Calculated properties

Crystal  Space group  System  Theory  Remark  Result  experimental value
delafossite CuScO2  R-3m  -  rigid-ion Morse (force field)  -  mean atomic volume 12.7 Å^3/atom  volume = 12.75 Å³/atom (diffraction)
platinum selenide PtSe₂  -  2D slab, isotropic in-plane strain of +1.5%  PET-MAD-S 1.6 (machine-learned potential)  -  energy relative to the unstrained structure 4.690 meV per atom; average in-plane stress (tensile positive) 1.233 N/m  -
AlPO4  I-4  -  PBEsol  doubtful  orientationally averaged effective hole mass (harmonic average) 3.903 m_0; ν (Hill average) 0.089  AlPO4 (α-quartz type, P3121): Poisson's ratio = 0.09 (298 K, Hill average from single-crystal constants, ultrasonic pulse)
hafnium cobalt palladium silicide HfCo₂PdSi₄  Pm, No. 6  -  SevenNet-0 (machine-learned potential)  without LO-TO splitting  maximum zone-center phonon frequency (no LO-TO splitting) 407 cm^-1  -
Zr4CN3  Cmmm  -  SevenNet-0 (machine-learned potential)  -  formation energy from the elements -1.54 eV per atom  -
indium gallium aluminum phosphide InGaAlP₃  Cm, No. 8  at 4 GPa  PBE  -  lowest optical phonon frequency at Γ (imaginary shown as negative) 76.53 cm^-1; average ε∞ 9.604; static refractive index n(0) averaged over directions 3.099  -
Al2 In4 N5 Sb1  Cm, No. 8  -  PET-MAD-S 1.6 (machine-learned potential)  -  formation energy from the elements -0.30 eV per atom  -
cobalt nickel germanide Co₂NiGe₆  P-3m1, No. 164  at 3 GPa  LDA  -  DOS near EF (about ±0.2 eV) 0.282 states/eV per atom  -
Sr2ScTaO6  Pmm2  -  PBE  -  lowest optical phonon frequency at Γ (imaginary shown as negative) -48.00 cm^-1; average ε∞ 4.736; static refractive index n(0) averaged over directions 2.176  -
Al1 In1 O6 Sc1 Y1  R3, No. 146  +1.5% uniaxial deformation along [1-100]  SevenNet-0 (machine-learned potential)  -  energy relative to the unstrained structure 1.462 meV per atom; σ (uniaxial, tension positive) 2.560 GPa  -
palladium molybdenum sulfide PdMoS₄  Imma, No. 74  -  PBEsol  -  DOS near EF (about ±0.4 eV) 0.585 states/eV per atom  -
Pb-Sn compound PbSn  I-4m2, No. 119  -  PBEsol  -  mean atomic volume 29.0 Å^3/atom  -
Mo1 S2 Se2 W1  R3m, No. 160  at 2 GPa  PBE+D3(BJ)  -  lattice parameter a 3.201 Å; unit-cell parameter c 36.27 Å; density ρ 7.770 g/cc; mean NN distance 2.441 Å; min. Se–1NN distance 2.517 Å; longest Se–X distance (X = first-shell neighbor) 2.524 Å  -
ZrGeO4  P21/c  -  PBEsol  -  orientationally averaged effective hole mass (harmonic average) 1.925 m_0  -
Cd4 Mn2 Se3 Te3  Pm, No. 6  -  r²SCAN  -  magnetization M 0.83 μB per atom  -
B2 TiCu  -  initialized in the CsCl-type phase  EAM (force field)  -  mean atomic volume 14.7 Å^3/atom  TiCu (P4/mmm): volume = 14.08 Å³/atom (diffraction)
InGaAl2Sb4  P1  Cm order with 46% unlike pairs  r²SCAN  -  mean atomic volume 30.7 Å^3/atom  -
cadmium mercury sulfide CdHg₅S₆  Pm, No. 6  -  Stillinger-Weber (force field)  -  lowest optical phonon frequency at Γ (imaginary shown as negative) 48.13 cm^-1  -
14H-SiC  P3m1, No. 156  -  r²SCAN  -  computed band gap Eg 2.18 eV  SiC (α (hexagonal), P63mc): band gap = 3.0 eV
hafnium zirconium titanium oxide Hf₂ZrTiO₈  Pm, No. 6  -  PBE  doubtful  me* 3.29 m_0  -
CuTlO2  P4/mmm  at 12 GPa, started as P4mm  SevenNet-0 (machine-learned potential)  -  mean atomic volume 11.7 Å^3/atom  -
silver zirconium chromium fluoride Ag₂Zr₂CrF₁₄  C2, No. 5  -  r²SCAN  -  highest spin moment of any atom 2.860 μB  -
chromium vanadium oxide CrVO₃  R3, No. 146  in the TiVO₃ lattice  PBE  -  computed band gap Eg 0.00 eV  -
Fe3CoPt3Ni5  Pmmm  -  EAM (force field)  -  mean atomic volume 11.8 Å^3/atom  -